First-principles data

Compound; Symmetry; System; experiment; Theory; V/N [Å^3/atom]
HfZrS2; Pmma; -; -; PBEsol; 17
Sr2RhMnN; P4/mmm; -; -; r2SCAN; 22
C4H10Cl2N10Zn; C2/c; +2.4% biaxial strain in the (001) plane; unstrained C4H10Cl2N10Zn (C2/c): volume = 11.06 Å³/atom (120 K, diffraction); PET-MAD-S 1.6+D3(BJ) (machine-learned potential); 11
ordered Cd0.2Zn0.8Se0.2Te0.8; Imm2; -; -; r2SCAN; 29
Al2B6Li; P6/mmm; -; -; PBEsol; 8
Au3Pd7; C2/m; -; -; HSE06; 16
ordered Ta0.6Nb0.4C; Immm; -; -; PET-OMat-S (machine-learned potential); 11
CsPbCO3H; P-6m2; at 4.5 GPa; -; LDA; 15
zinc blende Si0.5Ge0.5; F-43m; -; -; rMS-RPBEl; 22
NaGdSe2; R-3m; -; -; PBEsol; 25
Hf4N; Cmce; at 7.5 GPa; -; PBEsol; 17
1T-NbSe2; -; +2.4% uniaxial strain along [11-20]; unstrained NbSe2 (P-6m2): volume = 22.24 Å³/atom (diffraction); rVV10; 23